* Sc4AsS3 [I4/mmm, tetragonal]: DFT (r2SCAN) cell volume per atom 18.4 A^3/atom
* TaTe4 (tantalum tetratelluride) [P4/mcc, tetragonal]: r²SCAN+rVV10 cell volume per atom 29.4 A^3/atom [measured: TaTe4 (P4cc): volume 28.89 Å³/atom (diffraction)]
* trirutile VTa2O6: DFT (r2SCAN) cell volume per atom 11.5 A^3/atom [measured: volume 11.05 Å³/atom (diffraction)]
* SiSe [Pnma]: DFT (r2SCAN) cell volume per atom 23.1 A^3/atom
* CrCu6O8 [P-1, triclinic]: DFT (r2SCAN) cell volume per atom 10.4 A^3/atom
* Ca4Sb2Te [I-42d, tetragonal]: r²SCAN+rVV10 cell volume per atom 30.0 A^3/atom
* Mn3VZr2 [P63/mmc, hexagonal]: DFT (r2SCAN) cell volume per atom 16.6 A^3/atom
* Ga3RuEr [Pm-3m, cubic]: DFT (r2SCAN) cell volume per atom 17.0 A^3/atom